crystal, space group, case, functional, remark, result, expt.
face-centered cubic technetium, -, -, PBE+rVV10L, -, "near-Fermi-level density of states (DOS, window half-width ≈ 0.2 eV) 1.120 states/eV per atom; Fermi velocity averaged over the Fermi surface 6.703 10⁵ m/s", -
RbCsI2, -, "(11-20) slab, about 11 Å thick ({110} on the underlying cubic axes), with Tl for the outermost Rb", HSE06, -, ionisation energy 5.95 eV, -
monoclinic Ti3CN2, C2/m, "(100) surface plane, 4.5 Å film", PBEsol, -, surface formation energy 3.69 J m-2, -
Ag, R-3m, "(11-20) surface, 5.7 Å film", PBEsol, -, "near-Fermi-level density of states (DOS, window half-width ≈ 0.2 eV) 0.369 states/eV per atom", -
orthorhombic MoWSe4, Pmma, "nanosheet, 1 layer", HSE06@PBE, -, calculated bandgap energy 1.90 eV, "Mo0.5W0.5Se2 (monolayer, P63/mmc): optical gap = 1.57 eV (monolayer, 300 K, photoluminescence)"
tetragonal Ti2HfN3, I4/mmm, "(110) surface plane, 8.7 Å film", PBEsol, -, electron work function 2.55 eV, -
α-strontium disilicide, -, "arsenic-for-silicon substitution (As_Si), 1 in 16", r²SCAN+SOC, doubtful: it includes the strain energy of another functional's geometry, ΔE_sub -0.21 eV, -
CdHgZnS3, P3m1, -, PBE, -, harmonic mean of the directional hole effective masses 0.197 mₑ; Voigt–Reuss–Hill shear modulus 19.53 GPa; Young's modulus (Voigt–Reuss–Hill average) 52.51 GPa; C11 84.12 GPa; C12 41.21 GPa, -